## Y2NCl3 (Pbcn)
DFT (r2SCAN) results
energy spacing of the two uppermost valence bands: 0.00 eV

## AgGa2Hf (No. 123)
DFT (r2SCAN) results
C11: 174 GPa
C12: 97.3 GPa
C13: 84.7 GPa
C33: 188 GPa
C44: 64.9 GPa
C66: 69.4 GPa

## AlV2W (No. 123)
DFT (r2SCAN) results
plasma frequency ωp: 3.48 eV
r.m.s. Fermi speed: 2.90 ×10⁵ m/s
resistivity–mean free path product (ρλ): 13.6 ×10⁻¹⁶ Ω m²
lowest free-carrier plasma energy: 3.20 eV
max. plasma freq.: 3.98 eV
figure of merit ρλ along the optimal transport axis: 11.9 ×10⁻¹⁶ Ω m²

## As4Ni4Zr3 (No. 121)
DFT (r2SCAN) results
average QTAIM charge of Zr: 1.64 e
average QTAIM charge of Ni: -0.40 e
average QTAIM charge of As: -0.83 e

## FeHfRh4Zn2 (No. 123)
DFT (r2SCAN) results
minimum Fe–Rh interatomic distance: 2.60 Å
minimum Rh–Zn interatomic distance: 2.60 Å
minimum Hf–Rh interatomic distance: 2.68 Å

## CSi2SrW2 (No. 123)
DFT (r2SCAN) results
reflectivity at 450 nm: 47 %
reflectivity at 550 nm: 52 %
reflectivity at 633 nm: 51 %
reflectivity at 650 nm: 52 %

## In (P63/mmc)
DFT (r2SCAN) results
volume: 26.3 Å^3/atom
experimental value: In (I4/mmm): volume = 26.14 Å³/atom (diffraction)

## K2HgGeBr6 (R3)
r2SCAN + SOC results
r2SCAN-calculated gap including spin-orbit effects: 0.85 eV

## CaCr2O6 (C2/m)
r2SCAN+U shifted to the HSE06 gap results
refractive index extrapolated to infinite wavelength: 2.07
electronic contribution to the dielectric constant: 4.27
n at 589 nm: 2.18
birefringence in the long-wavelength limit: 0.176
Δn at 589 nm: 0.217
Abbe's number: 8.2

## Al2LaNdO6 (No. 44)
DFT (r2SCAN) results
n-type DOS effective mass: 0.61 m_e
effective density of states in the conduction band at room temperature: 1.2e+19 cm⁻³
E_CB2 − E_CB1: 0.55 eV
mh*: 1.8 m_e
effective hole mass for density of states calculations: 4.1 m_e
Nv at room temperature: 2.1e+20 cm⁻³

## francisite-type BiCu3IO8Se2
r2SCAN+U+rVV10 results
Cu spin moment magnitude (with SOC): 0.69 μB
total spin moment (SOC included): 2.99 μB per formula unit

## LiNSnSr (No. 107)
DFT (r2SCAN) results
real part ε1 of the complex permittivity for 633 nm light: 1.9
ε2 at 633 nm: 2.5

## Mg5Zn24 (No. 217)
DFT (r2SCAN) results
volume-normalized absorption cross section of a small nanosphere in water (400–700 nm): 6.3 μm²/μm³
volume-normalized absorption cross section of a small nanosphere in water (700–1350 nm): 1.7 μm²/μm³

## Cr2O4Sr (No. 62)
r2SCAN+U results
hole effective mass along [010]: 3.1 m_e
mh* (∥ a): 9.3 m_e
hole eff. mass (c direction): 20 m_e

## ZnIBr2 (P1)
r2SCAN+rVV10 results
avg. Bader vol. (Zn): 13.8 Å3
avg. Bader vol. (I): 44.4 Å3
avg. Bader vol. (Br): 36.4 Å3

## Sb3Sc3Zr2 (No. 193)
DFT (r2SCAN) results
plasma frequency ωp: 2.92 eV
r.m.s. Fermi speed: 3.95 ×10⁵ m/s
resistivity–mean free path product (ρλ): 24.4 ×10⁻¹⁶ Ω m²
lowest free-carrier plasma energy: 2.52 eV
max. plasma freq.: 3.58 eV
figure of merit ρλ along the optimal transport axis: 18.3 ×10⁻¹⁶ Ω m²